Computed values

formula, space group, system, method, remark, calculated smallest direct gap [eV], experimental value
dolomite CaMgC2O6, No. 148, -1% (0001) biaxial strain, HSE06@PBE, -, 7.707, -
rock-salt strontium telluride, -, at 0.5 gigapascals, HSE06, -, 3.201, SrTe (Fm-3m) at ambient pressure: smallest direct gap 3.6 eV (optical spectroscopy)
lithium iodide, No. 221, -, GLLB-SC, -, 4.307, "LiI (NaCl structure, Fm-3m): band gap 6.1 eV"
calcium carbide, No. 139, at 10 gigapascals, HSE06@PBE, -, 3.254, -
wurtzite boron phosphide, No. 186, -, PBEsol, -, 2.690, "BP (F-43m): smallest direct gap 4.25 eV (film, photo- and electroreflectance)"
zinc-blende beryllium selenide, -, -2.25% (001) biaxial strain, HSE06@PBE, -, 5.632, "unstrained BeSe (zincblende, F-43m): smallest direct gap 5.5 eV (direct gap at zone centre)"
B2NP, P-4m2, +3% uniaxial strain along [001], GW (G0W0@LDA), -, 1.738, -
wurtzite aluminum phosphide, No. 186, -, WC, -, 2.334, AlP (F-43m): smallest direct gap 3.56 eV (300 K)
B3 zinc oxide, -, +4.5% (111) biaxial strain, GW (G0W0@PBE), -, 1.437, "unstrained ZnO (zinc blende, F-43m): band gap 3.27 eV"
hexagonal lanthanum oxysulfide, -, "+4.5% biaxial strain parallel to (0001), zero out-of-plane strain", HSE06@PBE, -, 4.802, -
rhombohedral aluminum carbide, -, "under uniaxial strain of +2.25% in the [0001] direction, other dimensions fixed", HSE06, -, 2.910, -
LiBaF3, Pm-3m, at 6 GPa, PBE0@PBE, -, 9.761, LiBaF3 (Pm-3m) at ambient pressure: band gap 9.8 eV
NbFeSb, F-43m, -, HSE06, -, 2.137, -
CdSb2O6, P-31m, -, HSE06@PBE, -, 3.608, -
SnSi3, P-4m2, on the lattice of GeSi3, PBE, doubtful: the gap is so narrow that the bands may be crossed or inverted, 0.333, -
alpha-MgH2, P42/mnm, +0.5% uniaxial strain along [110], GW (G0W0@PBE), -, 6.694, -
defect chalcopyrite HgAl2Se4, I-4, -, rSCAN, -, 2.021, -
rock-salt RbCl, Fm-3m, -, PBE0@PBE, -, 7.096, band gap 8.5 eV
cubic zinc telluride, -, uniaxial strain ε = +2% along [111], HSE06@PBE, -, 2.074, unstrained ZnTe (F-43m): band gap 2.2 eV (approximate)
rock-salt rubidium fluoride, No. 225, at 3 gigapascals, rSCAN, -, 6.889, RbF (Fm-3m) at ambient pressure: band gap 10.4 eV
cubic perovskite CsCdF3, Pm-3m, -1% biaxial strain in the (001) plane, HSE06@PBE, -, 6.697, -
ScGaN2, No. 156, -, PBEsol, -, 2.279, -
cadmoselite (cadmium selenide), -, -, PBE, -, 0.519, band gap 1.74 eV (300 K)
antifluorite potassium telluride, -, -, HSE06@PBE, -, 3.027, -